Simulation summary

Q: What does DFT-LDA give for SrAg$_2$Se$_2$ (space group P$\bar{3}$m1)?
A: The harmonic mean of the directional hole effective masses is 0.150 m0, the Hill-averaged shear modulus G$_H$ is 15.43 GPa, the Young's modulus (Voigt–Reuss–Hill average) is 42.87 GPa, the C$_{11}$ is 102.0 GPa and the C$_{12}$ is 50.01 GPa.

As measured, CuAlO2 (delafossite 3R, R-3m) has a hole mass of 0.9 m_e (single crystal, in the basal plane, 300 K, ARPES).
Task: estimate the GGA-PBEsol result for β-CuAlO$_2$ (remark: doubtful).
Answer: harmonic mean of the directional hole effective masses 6.136 m0

Q: What does GGA-PBEsol give for CsTlPb2Cl6 (space group R3)?
A: The harmonic mean of the directional hole effective masses is 0.381 m0, the Hill-averaged shear modulus G$_H$ is 5.62 GPa, the Young's modulus (Voigt–Reuss–Hill average) is 15.51 GPa, the C$_{11}$ is 33.68 GPa and the C$_{12}$ is 22.49 GPa.

Task: estimate the HSE result for Cd2Sn2P3Sb (space group C2).
Answer: harmonic mean of the directional hole effective masses 0.138 m0

Q: What does HSE give for NaICl (space group P1) (remark: doubtful)?
A: The harmonic mean of the directional hole effective masses is 1.061 m0.

Q: What does DFT-LDA give for KRbLi$_2$ZrTe$_4$ (space group P2)?
A: The harmonic mean of the directional hole effective masses is 0.522 m0 and the alloy formation enthalpy from the C222 parent compounds Rb$_2$Li$_2$ZrTe$_4$ and K$_2$Li$_2$ZrTe$_4$ is 0.691 meV per atom.

Task: estimate the revTPSS result for Na$_2$ScSbSe$_4$ (space group P2/m).
Answer: harmonic mean of the directional hole effective masses 0.350 m0

Q: What does GGA-PBEsol give for Cs$_2$ThCl$_5$I (space group I4mm)?
A: The harmonic mean of the directional hole effective masses is 1.129 m0 and the Γ-point frequency of the computational cell's topmost phonon branch is 291.6 cm-1.

Q: What does TASK give for MgZnSn$_2$As$_4$ (space group I$\bar{4}$)?
A: The harmonic mean of the directional hole effective masses is 0.215 m0.

Q: What does r²SCAN+D3(BJ) give for HfPtS$_3$Te (space group P3m1)?
A: The harmonic mean of the directional hole effective masses is 1.540 m0.

Task: estimate the r²SCAN result for MgHgTeSe (space group Cm) (remark: doubtful).
Answer: harmonic mean of the directional hole effective masses 0.273 m0

Task: estimate the r²SCAN result for AgInCl4 (space group I-4) (remark: doubtful).
Answer: harmonic mean of the directional hole effective masses 2.170 m0